Q: What does r²SCAN give for ZrSi₂O₆ (space group C222) (at a pressure of 5 GPa)?
A: The lattice constant a is 5.101 Å, the lattice constant b is 9.676 Å, the lattice constant c is 5.930 Å, the density is 2.762 g/cm³, the mean distance to the nearest neighbour is 1.637 Å and the mean distance from the Zr site to its 4 nearest neighbours is 1.936 Å.

Q: What does DFT-LDA give for PtPdSe₃S (space group P1) (remark: doubtful: it includes the strain energy of another functional's geometry)?
A: The energy relative to the Cm order is 1.153 meV/atom.

Q: What does r²SCAN give for CsSrBi (space group P4/nmm) (at a pressure of 2 GPa)?
A: The onset of strong absorption (10 per μm) is 2.159 eV, the reflectance at 589 nm is 30.28 %, the refractive index at 589 nm is 3.395, the extinction coefficient at 589 nm is 0.400, the refractive index at 193 nm is 1.045 and the extinction coefficient at 193 nm is 1.203.

Task: estimate the GGA-PBEsol result for Pb2Ti2O5 (space group P4/mmm).
Answer: volume 14 Å³/atom

Q: What does GGA-PBEsol give for TiAlTa2O8 (space group P2)?
A: The reflectance at 589 nm is 12.90 %, the refractive index at 589 nm is 2.090, the extinction coefficient at 589 nm is 0.223, the refractive index at 193 nm is 1.823 and the extinction coefficient at 193 nm is 1.319.

Task: estimate the GGA-PBEsol result for Cu₂ZnGeSTe₃ (space group Amm2).
Answer: volume 24 Å³/atom

Q: What does r²SCAN give for Hf₄MnRh₃ (space group P4/mmm) (under uniaxial strain of +1.6% in the [110] direction)?
A: The lattice constant a is 3.271 Å, the lattice constant c is 12.62 Å, the density is 13.26 g/cm³, the mean distance to the nearest neighbour is 2.754 Å, the shortest distance from Hf to its first shell of neighbours is 2.736 Å and the longest distance from Hf to its first shell of neighbours is 3.271 Å.

Q: What does r²SCAN give for Ta3C2 (space group Cmcm)?
A: The density of states within about 0.2 eV of the Fermi level is 0.368 states/eV per atom.

Task: estimate the r²SCAN result for Hf2GaC (space group R3m) (at 6 GPa).
Answer: lattice constant a 3.227 Å, lattice constant c 20.83 Å, density 11.64 g/cm³, mean distance to the nearest neighbour 2.401 Å, shortest distance from Hf to its first shell of neighbours 2.223 Å and longest distance from Hf to its first shell of neighbours 2.261 Å

Q: What does TM give for Ba₂MnNbO₆ (space group Fm3̄m) (remark: not the ground state)?
A: The density of states within about 0.2 eV of the Fermi level is 0.184 states/eV per atom, the spin polarisation near the Fermi level is 98.84 % and the largest spin moment on one atom is 3.642 μB.

Q: What does r²SCAN give for K2TiBr4I2 (space group C2/m) (at 1.5 GPa)?
A: The volume is 32 Å³/atom.

Q: What does WC give for AlB2-type WB2 (space group P6/mmm)?
A: The density of states within about 0.4 eV of the Fermi level is 0.438 states/eV per atom.

Task: estimate the MACE-MPA-0 (machine-learned potential) result for HgAlNO (space group Pmma) (remark: without LO-TO splitting).
Answer: top optical phonon 876 cm-1

Q: What does GGA-PBEsol give for Mg₂AlSbN₄ (space group Pmn2₁) (under uniaxial strain of +1.5% in the [001] direction)?
A: The hole mass (harmonic mean over directions) is 1.365 m_e, the energy relative to the unstrained cell is 1.723 meV/atom and the uniaxial stress, positive in tension is 3.058 GPa.

In the lab, PdSi (Pnma) shows a volume of 14.51 Å³/atom (diffraction).
Q: What does rev-vdW-DF2 give for PdSi (space group Pm3̄m)?
A: The volume is 14 Å³/atom.

Q: What does MACE-MPA-0 (machine-learned potential) give for La₂FeAlO₆ (space group C2/m) (remark: without LO-TO splitting)?
A: The top optical phonon is 586 cm-1.

Task: estimate the GGA-PBEsol result for Ca₃Ga₄Si₂ (space group C2/m) (under uniaxial strain of -1% in the [100] direction).
Answer: density of states within about 0.2 eV of the Fermi level 0.306 states/eV per atom, energy relative to the unstrained cell 0.696 meV/atom and uniaxial stress, positive in tension -0.888 GPa

Q: What does HISS give for L12 ScIr₃ (space group Pm3̄m)?
A: The density of states within about 0.2 eV of the Fermi level is 0.726 states/eV per atom and the mean Fermi velocity is 4.896 10⁵ m/s.

Task: estimate the GGA-PBEsol result for CsMnFeO₆ (space group P3̄1m) (remark: not the ground state; doubtful).
Answer: volume 15 Å³/atom

Task: estimate the HSE result for CuAuInSn2 (space group P3m1).
Answer: energy of formation 0.0 eV/atom

Q: What does HSE give for Pb₂AuO₂I (space group R3̄m)?
A: The theoretical smallest direct gap is 2.719 eV.

Q: What does PET-OMat-S (machine-learned potential) give for K₂ThCu₂S₄ (space group C2/m)?
A: The energy of formation is -1.2 eV/atom.

Q: What does r²SCAN give for VMn₃Se₆ (space group R3̄) ((0001) biaxial strain, ε = -1.6%)?
A: The lattice constant a is 6.339 Å, the lattice constant c is 17.73 Å, the density is 5.567 g/cm³, the mean distance to the nearest neighbour is 2.541 Å, the shortest distance from Se to its first shell of neighbours is 2.536 Å and the longest distance from Se to its first shell of neighbours is 2.617 Å.

Q: What does r²SCAN give for AlB₅N₆ (space group P3m1)?
A: The lattice constant a is 2.645 Å, the lattice constant c is 13.14 Å, the density is 3.442 g/cm³, the mean distance to the nearest neighbour is 1.576 Å, the shortest distance from N to its first shell of neighbours is 1.529 Å and the longest distance from N to its first shell of neighbours is 1.618 Å.